{"formula": "MgCdZnO3", "sg": "P3m1", "xc": "SevenNet-l3i5 (machine-learned potential)", "lowest optical-branch frequency at the BZ center (negative for an imaginary mode) [1/cm]": 97.43}
{"formula": "rhombohedral NaInSe2", "sg": "R-3m, No. 166", "case": "Ti substituting for In, 25% Ti", "xc": "PBEsol", "unit cell dimension a [Å]": 3.944, "c-axis length [Å]": 20.70, "mean dopant–neighbour distance over the 6 closest atoms [Å]": 2.624, "relative variation of the volume per atom [%]": -2.352}
{"formula": "tetragonal LaC2", "sg": "I4/mmm, No. 139", "case": "B substituting for C, 1 in 16", "xc": "PBEsol", "electronic DOS in a window of about ±0.4 eV centered on the Fermi energy [states/eV per atom]": 0.312}
{"formula": "Cd2SSe", "sg": "P63mc", "case": "(10-10) surface, 3.7 Å film", "xc": "PBEsol", "surface energy [J/m2]": 0.3}
{"formula": "Au", "sg": "Fm-3m", "case": "(111) surface, 18.8 Å film", "xc": "PET-MAD-S 1.6 (machine-learned potential)", "surface energy [J/m2]": 0.8, "experiment": "Au (Fm-3m): mean surface energy = 1.4 J/m² (solid-vapor)"}
{"formula": "RbKBrI", "sg": "P4/mmm", "case": "(110) surface, 7.1 Å film", "xc": "PBE+D3(BJ)", "valence band maximum below the vacuum level [eV]": 5.8}
{"formula": "monoclinic InGa3N2As2", "sg": "Pm, No. 6", "xc": "SevenNet-l3i5 (machine-learned potential)", "Hill-averaged shear modulus GH [GPa]": 27.79, "VRH Young's modulus [GPa]": 73.71, "highest phonon frequency at q = 0 for the cell used in the calculation [1/cm]": 410.3, "mixing enthalpy with respect to Pmn21 In2NAs and Pmn21 Ga2NAs [meV per atom]": -25.72, "VRH Poisson's ratio": 0.326, "empirical Vickers hardness estimate [GPa]": 4.196}
{"formula": "In2PSb", "sg": "P3m1", "case": "(11-20) surface, 4.4 Å film", "xc": "PBE", "surface energy [J/m2]": 0.3}
{"formula": "zinc-blende SiGe", "sg": "F-43m", "xc": "GFN1-xTB (tight binding)", "K0 [GPa]": 76}
{"formula": "orthorhombic MgSiN2", "case": "(010) face, 13.0 Å film", "xc": "LAK", "calculated direct gap Eg,dir [eV]": 3.694, "experiment": "MgSiN2 (Pna21): smallest direct gap = 6.35 eV (film, optical transmittance)"}
{"formula": "rhombohedral Li2HfMoO6", "sg": "R3, No. 146", "case": "W substituting for Mo, 1 in 4", "xc": "optB88-vdW", "remark": "doubtful: it includes the strain energy of another functional's geometry", "energy of substitution [eV]": -1.2}
{"formula": "B1 CaSe", "xc": "BLYP", "remark": "doubtful: it includes the strain energy of another functional's geometry", "formation energy [eV per atom]": -2.1, "experiment": "formation enthalpy = -368.2 kJ/mol (B1, 298.15 K)"}